DFT results

crystal  symmetry  system  theory  calculated energy band gap [eV]  measured
MoSSe  P-6m2  -2.4% biaxial strain in the (0001) plane, other dimensions held  HSE06@PBE  1.21  MoSSe (P3m1): band gap 1.96 eV (film, 1 layer, 13 K, scanning tunnelling spectroscopy)
SnSb2Te4  -  free-standing 2D crystal, under an in-plane biaxial strain of +0.75%  r²SCAN  0.76  -
InGaAlN3  P3m1  -  HSE  1.85  -
orthorhombic ordered Hf0.75Zr0.25  Pmm2  under an applied pressure of 1 GPa  GGA-PBEsol  0.00  -
trigonal TiSnS4  P-3m1  under an applied pressure of 2 GPa  vdW-DF-cx  0.00  -
hexagonal CoGe  P6_3/mmc  -  LAK  0.00  CoGe (P213): band gap 0 eV (metallic, no gap)
orthorhombic TiCr2NbO8  Cmmm  cell parameters taken from TiRu2NbO8  GGA-PBEsol  0.00  -
L12 MgAg3  -  (001) in-plane biaxial strain of +1.5%  optB88-vdW  0.00  -
alpha-CuAlCl4  -  [001], [110] shear strain component = +3%  HSE  4.50  unstrained CuAlCl4 (P-42c): optical gap 4.39 eV (powder, diffuse reflectance)
3C-SiC  F-43m  [110] axis strained uniaxially by -1.5%  HSE06@PBE  2.13  unstrained SiC (3C, F-43m): band gap 2.2 eV (298 K)
Fe3Co5  Pmm2  -1.5% uniaxial strain along [001]  GGA-PBE  0.00  -
orthorhombic PdNiSn2  Pmc2_1  -  GGA-PBE  0.00  -